First-principles data

According to r²SCAN+rVV10, AuGe5Te4 (Cm, no. 8) has a calculated VBM–CBM gap of 0.0 eV.
At the r2SCAN level, FeTeSe (P2/m, no. 10) shows a calculated VBM–CBM gap of 0.0 eV.
At the HSE06 level, bismuth magnesium oxide (BiMgO3) (P21/c, no. 14) shows a calculated VBM–CBM gap of 2.4 eV.
According to HSE06, FeAlTeO6 (P-31c, no. 163) has a calculated VBM–CBM gap of 3.5 eV.
At the HSE06 level, Ge2Sb2Se5 (P-3m1) shows a calculated VBM–CBM gap of 0.0 eV.
At the r2SCAN level, Ca7Mg2N6 (C2/m) shows a calculated VBM–CBM gap of 1.6 eV.
According to r2SCAN, magnesium ruthenium antimonide (MgRu2Sb) (Fm-3m, no. 225) has a calculated VBM–CBM gap of 0.0 eV.
According to HSE06, CaGa2Te4 (I422) has a calculated VBM–CBM gap of 0.8 eV.
At the HSE06 level, BaEuCu2Te2F2 (P4mm, no. 99) shows a calculated VBM–CBM gap of 2.1 eV.
According to HSE06, indium telluride (InTe) (P63/mmc, no. 194) has a calculated VBM–CBM gap of 0.0 eV. Measurements on InTe (tetragonal TlSe-type, I4/mcm) find a band gap of 0.4 eV (77 K, scanning tunnelling spectroscopy).
According to HSE06, neodymium bromide (Nd2Br5) (P21/m, no. 11) (remark: 4f levels left out) has a calculated VBM–CBM gap of 0.9 eV.
At the HSE06 level, rubidium lead promethium chloride (RbPbPmCl6) (P-31c, no. 163) (remark: 4f levels left out) shows a calculated VBM–CBM gap of 5.7 eV.